DFT results

When In4Bi3PS4 (space group No. 8) is calculated with PBEsol, the E_form is -0.29 eV atom⁻¹.

When VW3S2Se6 (space group No. 187) is calculated with rev-vdW-DF2, the E_form is -0.69 eV atom⁻¹.

We ran BEEF-vdW on Ca2MnI6 (space group No. 148) and found that its E_form is -1.50 eV atom⁻¹.

When C4H6As10 (space group No. 14) is calculated with rev-vdW-DF2 (remark: doubtful: it includes the strain energy of another functional's geometry), the E_form is 0.56 eV atom⁻¹.

We ran optB88-vdW on AgIn5 (space group No. 65) (remark: doubtful: it includes the strain energy of another functional's geometry) and found that its E_form is 0.06 eV atom⁻¹.

We ran SCAN on Mg2NiS4 (space group No. 74) (remark: doubtful: it includes the strain energy of another functional's geometry) and found that its E_form is -0.92 eV atom⁻¹.

When BeOsSi (space group No. 107) is calculated with SevenNet-l3i5+D3(BJ) (machine-learned potential), the E_form is -0.45 eV atom⁻¹.

We ran LDA on Cu2FeSnS4 (space group No. 42) (remark: doubtful: it includes the strain energy of another functional's geometry) and found that its E_form is -0.42 eV atom⁻¹. In the lab, Cu2FeSnS4 (I-42m) shows a formation enthalpy of -0.5406 eV/atom (298.15 K, calorimetry of reaction from binary sulfides).

When Li7TaO6 (space group R3) is calculated with rVV10 (remark: doubtful: it includes the strain energy of another functional's geometry), the E_form is -2.40 eV atom⁻¹.

When Zr6CuGa2 (space group No. 189) is calculated with PBEsol, the E_form is -0.35 eV atom⁻¹.

When CdGeIn2O5 (space group No. 156) is calculated with HSE06 (remark: doubtful: it includes the strain energy of another functional's geometry), the E_form is -1.13 eV atom⁻¹.

We ran MACE-MPA-0 (machine-learned potential) on CdIn2SiO6 (space group No. 146) and found that its E_form is -1.84 eV atom⁻¹.

We ran revTPSS on KSn2As2 (space group No. 166) (remark: doubtful: it includes the strain energy of another functional's geometry) and found that its E_form is -0.34 eV atom⁻¹.

When AgCo2GaTe4 (space group No. 121) is calculated with N12 (remark: not the ground state; doubtful), the E_form is 0.00 eV atom⁻¹.

When Yb2FeH6 (space group No. 225) is calculated with PET-OMat-S (machine-learned potential), the E_form is -0.51 eV atom⁻¹.

When Pb6GeSi5 (space group No. 156) is calculated with SCAN (remark: doubtful: it includes the strain energy of another functional's geometry), the E_form is 0.34 eV atom⁻¹.